At the DFT (PBE) level, ZrHfSi2O8 (I-4m2) shows a cell volume per atom of 11 Å³ per atom.
According to DFT (PBEsol), the In3Ni2 (0001) surface (P-3m1) (15.9 Å thick film) has an E_vac − EF of 4.3 eV.
At the PET-MAD-S 1.6 (machine-learned potential) level, a 2D sheet of NbSSe (P63mc) (1 ML) (remark: doubtful: it includes the strain energy of another functional's geometry) shows an E_f of -1.1 eV/atom.
At the DFT (PBEsol) level, the (0001) surface of CrSn2 (P6222) (7.4 Å film) shows a N(E) within ~0.2 eV of EF of 0.742 states/eV per atom, a spin polarization P close to the Fermi level of 0.62 % and a max. atomic spin moment ms of 3.077 μB.
According to DFT (PBE), the (010) surface of ScGaN2 (Pmc21) (5.9 Å film) has an ionization potential of 3.8 eV.
At the DFT-LDA level, the neutral Sb vacancy (site 3 of 3) in a sheet of BiSb3Se4Te2 (20-atom supercell, referenced to the pure elements) (remark: doubtful: it includes the strain energy of another functional's geometry) shows a formation enthalpy of 2.6 eV.
As measured, Mg2As2O7 (C2/m) has a volume of 11.77 Å³/atom (diffraction). According to DFT (PBEsol), thortveitite-type Mg2As2O7 (C2/m) has a cell volume per atom of 12 Å³ per atom.
According to DFT (PBEsol), neutral O at an interstitial site in RbAsF6 (R-3) (24-atom supercell, referenced to the pure elements) has a formation enthalpy of 2.3 eV.
At the DFT (PBEsol) level, P substituting for Ge in Si4C3Ge (Amm2) (1 in 4) shows a N(E) within ~0.4 eV of EF of 0.134 states/eV per atom.
At the DFT (PBE) level, the (001) face of high-temperature clinoenstatite (MgSiO3) (C2/c) (5.0 Å thick film) shows an electron affinity (EA) of 2.5 eV.
According to DFT-LDA, a N atom occupying an O lattice site (next to 1 Si) in NbHfSiGeO8 (I-4m2) (12.5% N doping) has a cell parameter a of 6.519 Å, a length of lattice vector c of 6.061 Å, a mean shortest interatomic distance from the doping site of 1.686 Å and a ΔV_atom/V_atom of -0.544 %.
At the PBE+D3(BJ) level, a Sb atom occupying a Se lattice site in TiSSe (P-6m2) (substitution level 1/8) shows a substitution energy of 1.1 eV.
At the DFT-LDA level, the AlInCu2Se4 (11-20) surface (P-3m1) (7.9 Å thick film) (remark: doubtful: it includes the strain energy of another functional's geometry) shows a surface energy σ of 0.5 J/m^2.
At the vdW-DF level, Cu substituting for Au in LaAu (Cmcm) (under -0.5% of biaxial strain in the (001) plane, 1 in 12) (remark: doubtful: it includes the strain energy of another functional's geometry) shows a substitution energy of 1.3 eV.
At the DFT (PBEsol) level, the neutral O vacancy (3-fold site) in Na2SO4 (Cmcm) (28-atom supercell) shows a mean outward displacement of first-shell atoms from the defect site of -0.199 Å and a largest displacement magnitude among host-lattice atoms of 0.277 Å.
At the DFT (r2SCAN) level, the neutral K vacancy in Mo3KSe3 (P63/m) (28-atom supercell, referenced to the pure elements) (remark: doubtful) shows a formation enthalpy of 1.9 eV.